CaNaSbCl6 [P312, no. 149] | PET-OMat-S (machine-learned potential) | Hill shear modulus 6.85 GPa | Hill Young's modulus E_H 18.03 GPa | elastic stiffness c11 33.20 GPa | elastic stiffness c12 17.18 GPa | elastic stiffness c13 9.53 GPa | elastic stiffness c33 18.65 GPa
AgTi [R-3m, no. 166] | EAM (force field) | Hill shear modulus 31.13 GPa | Hill Young's modulus E_H 85.26 GPa | relative total energy (P4/mmm phase taken as zero) -23.68 meV per atom | ν_VRH 0.369 | longitudinal wave velocity of the polycrystalline aggregate 4.535 km s⁻¹ | shear sound speed (polycrystalline) 2.063 km s⁻¹
Lu3PdNi2 [P4/mmm] | MACE-MPA-0 (machine-learned potential) | Hill shear modulus 36.13 GPa | Hill Young's modulus E_H 96.05 GPa | elastic stiffness c11 152.8 GPa | elastic stiffness c12 62.64 GPa | elastic stiffness c13 66.08 GPa | elastic stiffness c33 148.8 GPa
B4PAsSb2 [Amm2, no. 38], pressure: 1 GPa | r2SCAN | Hill shear modulus 114.8 GPa | Hill Young's modulus E_H 265.6 GPa | ν_VRH 0.157 | longitudinal wave velocity of the polycrystalline aggregate 7.240 km s⁻¹ | shear sound speed (polycrystalline) 4.618 km s⁻¹
Al2NiIr2Ti3Si [Amm2, no. 38] | SevenNet-l3i5 (machine-learned potential) | Hill shear modulus 53.45 GPa | Hill Young's modulus E_H 146.4 GPa | ν_VRH 0.369 | longitudinal wave velocity of the polycrystalline aggregate 5.473 km s⁻¹ | shear sound speed (polycrystalline) 2.491 km s⁻¹ | elastic-constant Debye temperature T_D 344.2 K
Au3Bi3Te5Se [Cm] | PBEsol (remark: doubtful: the cells may differ in a second way, such as a distortion that only some of them made, so their differences needn't come from the stated change) | Hill shear modulus 6.66 GPa | Hill Young's modulus E_H 18.76 GPa
4H-germanium [P63/mmc, no. 194] | GFN1-xTB (tight binding) | Hill shear modulus 31.05 GPa | Hill Young's modulus E_H 81.12 GPa | elastic stiffness c11 113.8 GPa | elastic stiffness c12 53.79 GPa | elastic stiffness c13 42.36 GPa | elastic stiffness c33 123.0 GPa [measured: Ge (Fd-3m): shear modulus 56.46 GPa, Young's modulus 131.6 GPa (isotropic aggregate from single-crystal data)]
Bi5InCa2 [I4/mmm, no. 139] | PET-OMat-S (machine-learned potential) | Hill shear modulus 7.12 GPa | Hill Young's modulus E_H 20.15 GPa | elastic stiffness c11 48.29 GPa | elastic stiffness c12 37.62 GPa | elastic stiffness c13 35.13 GPa | elastic stiffness c33 41.32 GPa
Ti4CoAg3 [P4/mmm] | PET-OMat-S (machine-learned potential) | Hill shear modulus 30.54 GPa | Hill Young's modulus E_H 83.97 GPa | elastic stiffness c11 138.8 GPa | elastic stiffness c12 91.70 GPa | elastic stiffness c13 98.10 GPa | elastic stiffness c33 155.9 GPa
Fe7Pd [I4/mmm] | EAM (force field) | Hill shear modulus 75.23 GPa | Hill Young's modulus E_H 197.7 GPa | elastic stiffness c11 304.7 GPa | elastic stiffness c12 80.73 GPa | elastic stiffness c13 148.3 GPa | elastic stiffness c33 226.5 GPa
Hg3STe2 [Imm2, no. 44] | Stillinger-Weber (force field) | Hill shear modulus 15.93 GPa | Hill Young's modulus E_H 43.07 GPa | ν_VRH 0.352 | longitudinal wave velocity of the polycrystalline aggregate 2.940 km s⁻¹ | shear sound speed (polycrystalline) 1.406 km s⁻¹ | elastic-constant Debye temperature T_D 150.6 K
AlZr3Se [Cmcm, no. 63], at the lattice parameters of Zr3AlS | PET-OMAD-S (machine-learned potential) (remark: doubtful: it relaxed to a cell whose proportions differ from the given one's by over 8%) | Hill shear modulus 25.60 GPa | Hill Young's modulus E_H 71.98 GPa | ν_VRH 0.406 | longitudinal wave velocity of the polycrystalline aggregate 5.006 km s⁻¹ | shear sound speed (polycrystalline) 1.994 km s⁻¹ | elastic-constant Debye temperature T_D 249.6 K
FeRb2Br5 [I4mm, no. 107] | PET-OMat-S (machine-learned potential) (remark: not the ground state) | Hill shear modulus 2.89 GPa | Hill Young's modulus E_H 7.87 GPa | elastic stiffness c11 14.68 GPa | elastic stiffness c12 7.08 GPa | elastic stiffness c13 6.95 GPa | elastic stiffness c33 12.58 GPa
FeCoNi4 [Pmmm] | MEAM (force field) | Hill shear modulus 84.88 GPa | Hill Young's modulus E_H 221.3 GPa | ν_VRH 0.304 | longitudinal wave velocity of the polycrystalline aggregate 5.899 km s⁻¹ | shear sound speed (polycrystalline) 3.132 km s⁻¹ | elastic-constant Debye temperature T_D 466.0 K
FeReGe [P63/mmc, no. 194] | MACE-MPA-0 (machine-learned potential) | Hill shear modulus 42.62 GPa | Hill Young's modulus E_H 121.1 GPa | elastic stiffness c11 325.9 GPa | elastic stiffness c12 230.6 GPa | elastic stiffness c13 180.6 GPa | elastic stiffness c33 456.8 GPa
Ni5RuWNb [Pmm2, no. 25] | MACE-MPA-0 (machine-learned potential) | Hill shear modulus 91.92 GPa | Hill Young's modulus E_H 242.9 GPa | ν_VRH 0.321 | longitudinal wave velocity of the polycrystalline aggregate 5.639 km s⁻¹ | shear sound speed (polycrystalline) 2.893 km s⁻¹ | elastic-constant Debye temperature T_D 413.6 K
Ir3Zn4 [R-3m] | SevenNet-l3i5 (machine-learned potential) | Hill shear modulus 50.99 GPa | Hill Young's modulus E_H 139.8 GPa | elastic stiffness c11 272.5 GPa | elastic stiffness c12 156.4 GPa | elastic stiffness c13 115.6 GPa | elastic stiffness c33 307.7 GPa
ordered ZnGe0.5Si0.5N2 [I-42m, no. 121] | PET-OMat-S (machine-learned potential) | Hill shear modulus 104.9 GPa | Hill Young's modulus E_H 263.2 GPa | elastic stiffness c11 264.9 GPa | elastic stiffness c12 142.9 GPa | elastic stiffness c13 128.7 GPa | elastic stiffness c33 278.0 GPa
HfZr3S6Se2 [R-3m] | PBEsol | Hill shear modulus 27.21 GPa | Hill Young's modulus E_H 66.98 GPa | elastic stiffness c11 77.30 GPa | elastic stiffness c12 22.07 GPa | elastic stiffness c13 20.72 GPa | elastic stiffness c33 92.59 GPa
C23H11F5Te2S2 [P-1, no. 2] | r2SCAN+D3(BJ) | Hill shear modulus 4.05 GPa | Hill Young's modulus E_H 10.72 GPa | ν_VRH 0.323
PtIr6 [C2/m, no. 12] | GFN1-xTB (tight binding) | Hill shear modulus 79.99 GPa | Hill Young's modulus E_H 211.3 GPa | ν_VRH 0.321 | longitudinal wave velocity of the polycrystalline aggregate 3.854 km s⁻¹ | shear sound speed (polycrystalline) 1.979 km s⁻¹ | elastic-constant Debye temperature T_D 263.8 K
Pb4MgSe5 [R-3m, no. 166] | MACE-MPA-0 (machine-learned potential) | Hill shear modulus 21.59 GPa | Hill Young's modulus E_H 56.15 GPa | elastic stiffness c11 69.71 GPa | elastic stiffness c12 31.48 GPa | elastic stiffness c13 36.90 GPa | elastic stiffness c33 72.57 GPa
AgHg2La8 [C2/m, no. 12] | PET-MAD-S 1.6 (machine-learned potential) (remark: doubtful: it relaxed to a cell whose proportions differ from the given one's by over 8%) | Hill shear modulus 9.90 GPa | Hill Young's modulus E_H 27.28 GPa | ν_VRH 0.378 | longitudinal wave velocity of the polycrystalline aggregate 2.565 km s⁻¹ | shear sound speed (polycrystalline) 1.137 km s⁻¹ | elastic-constant Debye temperature T_D 120.4 K
Ni2MgCl6 [C2/m, no. 12] | r2SCAN+rVV10 | Hill shear modulus 16.31 GPa | Hill Young's modulus E_H 41.04 GPa | maximum site-projected spin moment 1.601 Bohr magnetons | ν_VRH 0.259
NiAgCu5 [R3m] | SevenNet-l3i5 (machine-learned potential) | Hill shear modulus 36.41 GPa | Hill Young's modulus E_H 100.2 GPa | elastic stiffness c11 204.1 GPa | elastic stiffness c12 111.1 GPa | elastic stiffness c13 95.53 GPa | elastic stiffness c33 207.2 GPa
double perovskite Ba2MnWO6 [Fm-3m] | r2SCAN (remark: not the ground state) | Hill shear modulus 64.52 GPa | Hill Young's modulus E_H 167.3 GPa | elastic stiffness c11 199.9 GPa | elastic stiffness c12 105.5 GPa | elastic stiffness c44 79.59 GPa | maximum site-projected spin moment 4.493 Bohr magnetons [measured: ordered moment 4.5 μB (for Mn, give or take 0.1, at 2 K, by neutron diffraction, on a powder)]
ordered Cd0.75Hg0.25S0.25Se0.75 [P3m1, no. 156] | PBEsol | Hill shear modulus 14.73 GPa | Hill Young's modulus E_H 40.48 GPa | elastic stiffness c11 74.26 GPa | elastic stiffness c12 46.42 GPa | elastic stiffness c13 38.89 GPa | elastic stiffness c33 85.30 GPa
ReW8 [I4/mmm, no. 139], at the lattice parameters of Nb8Re | PET-OMat-S (machine-learned potential) | Hill shear modulus 103.4 GPa | Hill Young's modulus E_H 264.8 GPa | elastic stiffness c11 343.9 GPa | elastic stiffness c12 125.2 GPa | elastic stiffness c13 128.9 GPa | elastic stiffness c33 350.5 GPa
CdLiBN2 [I-4m2, no. 119] | PET-OMAD-S (machine-learned potential) | Hill shear modulus 17.10 GPa | Hill Young's modulus E_H 47.85 GPa | elastic stiffness c11 105.1 GPa | elastic stiffness c12 52.76 GPa | elastic stiffness c13 67.99 GPa | elastic stiffness c33 135.6 GPa
Ag2HgSiSe2Te2 [Pm] | PET-MAD-S 1.6 (machine-learned potential) | Hill shear modulus 13.07 GPa | Hill Young's modulus E_H 35.51 GPa | maximum zone-centre phonon frequency ω_max of the modelled cell 392.5 1/cm | energy relative to the ordered Fmm2 structure -0.624 meV per atom | ν_VRH 0.359 | longitudinal wave velocity of the polycrystalline aggregate 3.086 km s⁻¹
BiLi3Se4 [I-42m, no. 121] | PET-OMat-S (machine-learned potential) | Hill shear modulus 8.47 GPa | Hill Young's modulus E_H 22.73 GPa | elastic stiffness c11 29.44 GPa | elastic stiffness c12 21.53 GPa | elastic stiffness c13 19.14 GPa | elastic stiffness c33 37.07 GPa
Mg5HgSe4Te2 [P3m1, no. 156] | PBEsol | Hill shear modulus 13.07 GPa | Hill Young's modulus E_H 35.65 GPa | elastic stiffness c11 62.72 GPa | elastic stiffness c12 36.98 GPa | elastic stiffness c13 32.00 GPa